Calculated properties

crystal  symmetry  case  functional  remark  result  observed
CsCl-type PdAl  -  -  DFT (PBEsol)  doubtful: the run may have ended in a false, metastable or unconverged electronic or spin state  density of states within about 0.2 eV of the Fermi level 0.474 states/eV per atom; mean Fermi velocity 5.848 10⁵ m/s  -
Cr₂Te₃  R-3  -  DFT-LDA  -  magnetic moment 0.02 μB per atom  CrTe1.5 (alloy, P-31c): saturation moment per atom 0.72 μB (5 K, magnetisation isotherm)
Li4BaMgSi2  Pmm2  -2.4% biaxial strain in the (100) plane  DFT (PBEsol)  doubtful: the average over energy may be far from the value at the Fermi level itself, and can even change the other way  density of states within about 0.2 eV of the Fermi level 0.159 states/eV per atom  -
LaPbPI2  P-6m2  -  r²SCAN+rVV10  -  volume 45.9 Å³ per atom  -
Sb₄S₂TeSeI₄  Pm  sheared by +3.6% between the [010] and [100] axes  HSE06@PBE  -  computed smallest direct gap 1.663 eV  -
TiS₂  Pca2₁  -  r2SCAN meta-GGA  -  density 3.556 g/cm³; mean distance to the nearest neighbour 2.369 Å; lattice constant a 6.069 Å; lattice constant b 5.863 Å; lattice constant c 5.878 Å; mean distance from the Ti site to its 7 nearest neighbours 2.506 Å  TiS2 (hexagonal, P-3m1): density 3.22 g/cm³
Cd₄P₆ICl  C2  +1.6% (010) biaxial strain  r2SCAN meta-GGA  -  hole mass (harmonic mean over directions) 0.566 m_e; energy relative to the unstrained cell 2.675 meV/atom; mean in-plane stress, positive in tension 1.279 GPa  -
NbWTi₂O₈  Pm  -  vdW-DF  -  formation energy -2.81 eV per atom  -
Ba₂SrSi₆N₂O₁₂  P3  -  r2SCAN meta-GGA  -  lattice constant a 7.493 Å; lattice constant c 6.360 Å; density 4.031 g/cm³; mean distance to the nearest neighbour 1.766 Å; shortest distance from Si to its first shell of neighbours 1.587 Å; longest distance from Si to its first shell of neighbours 1.734 Å  -
Hf₂SnSiO₈  I-4m2  -3% (110) biaxial strain  r2SCAN meta-GGA  -  lattice constant a 6.704 Å; lattice constant c 6.185 Å; density 7.564 g/cm³; mean distance to the nearest neighbour 1.819 Å; shortest distance from Sn to its first shell of neighbours 1.893 Å; longest distance from Sn to its first shell of neighbours 1.893 Å  -
AsIn₃O₆  R3  -  SevenNet-0 (machine-learned potential)  -  shear modulus (Hill average) 24.11 GPa; Young's modulus (Hill average) 66.84 GPa; elastic constant C11 169.8 GPa; elastic constant C12 121.5 GPa; elastic constant C13 62.28 GPa; elastic constant C33 107.7 GPa  -
Ga₃P₂As  P3m1  -1.6% (0001) biaxial strain  LDA+SOC  -  electron effective mass 0.18 electron masses  -
LaAgTi₂O₆  P4/mmm  -  DFT (PBE)  -  computed smallest direct gap 2.100 eV  -
Ni4Bi3Sb  P-3m1  P-3m1 order with 50% unlike pairs  r2SCAN meta-GGA  doubtful: it includes the strain energy of another functional's geometry  energy relative to the P-6m2 order 0.214 meV/atom  -
InGa₂AlO₆  R3  +3% [0001] uniaxial strain  r2SCAN meta-GGA  -  computed band gap 3.25 eV  -
TaNb₃Bi₄  Pmm2  -  PET-MAD-S 1.6 (machine-learned potential)  -  shear modulus (Hill average) 63.60 GPa; Young's modulus (Hill average) 162.6 GPa  -